DFT results

- hexagonal V₂W₃N₅ (P6̄m2, No. 187): LDA theoretical electronic band gap 0.0 eV
- B2 PtAl: PBE K_0 186 GPa
- trirutile magnesium ditantalate: PET-OMat-S (machine-learned potential) V/N 12 Å³ per atom; vs experiment: volume 11.38 Å³/atom (diffraction)
- marcasite-type ruthenium diarsenide: PBE V/N 17 Å³ per atom; vs experiment: volume 16.61 Å³/atom (diffraction)
- CdTaO3 (Pm-3m), on the lattice of HgTaO3: SevenNet-0 (machine-learned potential) (remark: without LO-TO splitting) highest optical phonon frequency at Γ 479 cm-1
- beta-dizinc pyrophosphate (C2/m, No. 12): WC theoretical electronic band gap 3.5 eV
- zinc-blende gallium mononitride: PBE K_0 172 GPa; vs experiment: GaN (wurtzite, P63mc): bulk modulus 207 GPa (single crystal, X-ray diffraction)
- VMoN2 (P4/mmm), at 9 GPa: PBE density of electronic states g(E) within roughly 0.2 eV on either side of the Fermi level 0.777 states/eV per atom, near-E_F spin polarization 13.38 %
- monoclinic Mg₂CdZnO₄ (Pm, No. 6), +2% biaxial strain parallel to (001): PBEsol (remark: without LO-TO splitting) highest optical phonon frequency at Γ 560 cm-1
- monoclinic Pt₃NiSi₄ (Pm, No. 6), -1% biaxial strain parallel to (001): PBEsol length of lattice vector a 5.407 Å, cell parameter along the b axis 3.491 Å, unit-cell edge length c 5.937 Å, density 11.21 g/cc, mean nearest-neighbor separation 2.369 Å, shortest Ni–neighbor distance in the first coordination shell 2.338 Å
- rhombohedral Cu₂NiWO₆ (R3, No. 146): PBEsol V/N 10 Å³ per atom
- wurtzite BeS (P63mc): r²SCAN K_0 97 GPa; vs experiment: BeS (F-43m): bulk modulus 105 GPa
- orthorhombic W₂MoS₆O₃ (Cmmm, No. 65): PBEsol density of electronic states g(E) within roughly 0.4 eV on either side of the Fermi level 0.306 states/eV per atom
- hexagonal lanthanum ditelluride (P6₃/mmc, No. 194): PBE+D3(BJ) (remark: doubtful) density of electronic states g(E) within roughly 0.4 eV on either side of the Fermi level 0.597 states/eV per atom
- tetragonal Sc₂GaN₃ (P4/mmm, No. 123): PBEsol theoretical electronic band gap 0.2 eV
- orthorhombic InGaPSb (Pmm2, No. 25), +2% biaxial strain in (001), no Poisson relaxation: LDA lowest zone-center optical phonon frequency (negative if imaginary) 56.97 cm-1
- cubic LiCuS (F4̄3m, No. 216): PBEsol+U C44 50.34 GPa
- Cd2ZnS3 (Imm2), at 6 GPa: PBE ε(0) 9
- tetragonal HfVN₂ (P4/mmm, No. 123), under uniaxial strain of -3.6% in the [100] direction, other dimensions fixed: PBE (remark: not the ground state) density of electronic states g(E) within roughly 0.2 eV on either side of the Fermi level 0.675 states/eV per atom, Fermi-surface average of v_F 3.926 10⁵ m/s, near-E_F spin polarization 44.21 %, largest single-site spin moment (m_max) 1.153 Bohr magnetons, uniaxial stress (tension positive) -18.22 GPa
- monoclinic MnFe₂CoNi₈ (C2/m, No. 12), -1% [100] uniaxial strain: SevenNet-0 (machine-learned potential) E_strained − E_unstrained 0.586 meV per atom, uniaxial stress (tension positive) -1.625 GPa
- Ga4TeSeS2 (P3m1), +2% uniaxial strain along [1-100], other dimensions held: PBE+D3(BJ) lowest zone-center optical phonon frequency (negative if imaginary) 21.95 cm-1
- rhombohedral PbMgS₂ (R3̄m, No. 166): PET-MAD-S 1.6 (machine-learned potential) V/N 22 Å³ per atom
- tetragonal RuPb₂ (P4₂/mnm, No. 136): PBE V/N 27 Å³ per atom
- trigonal Cd₅HgS₃Se₃ (P3m1, No. 156): MACE-MPA-0 (machine-learned potential) ΔH_f -0.6 eV/atom
- orthorhombic LaY₃N₄ (Cmmm, No. 65), +2% biaxial strain in (001), no Poisson relaxation: PBEsol E_strained − E_unstrained 14.16 meV per atom, mean in-plane stress σ_∥ (positive = tensile) 7.193 GPa
- tetragonal Sr₂HfRuO₆ (I4/m, No. 87), +2.4% [110] uniaxial strain: PBE unit-cell edge length c 8.086 Å, density 6.856 g/cc, mean nearest-neighbor separation 2.144 Å, shortest O–neighbor distance in the first coordination shell 1.991 Å, maximum first-shell bond length around oxygen 2.108 Å, average lateral strain -0.432 %
- ZrTiSi2 (Pmm2), at 10 GPa: LDA V/N 14 Å³ per atom
- tetragonal SrMn₂BiO₆ (I4mm, No. 107), alternating spin-up and spin-down (101) planes: LDA magnetization M 0.1 μ_B/atom
- rhombohedral YBiTe₃ (R3m, No. 160), -0.8% biaxial strain parallel to (0001): PBE+D3(BJ) E_strained − E_unstrained 0.920 meV per atom, mean in-plane stress σ_∥ (positive = tensile) -0.550 GPa
- rhombohedral ordered AlAs₀.₅Sb₀.₅ (R3m, No. 160), -4.5% [0001] uniaxial strain: PBE E_strained − E_unstrained 18.19 meV per atom, uniaxial stress (tension positive) -4.748 GPa
- tetragonal lead(II) titanate: GW (G0W0 from PBE) theoretical smallest valence-to-conduction band gap at the same k-point 4.367 eV
- NbWMo2S8 (Cm), -1.2% uniaxial strain along [010]: PBE+D3(BJ) V/N 17 Å³ per atom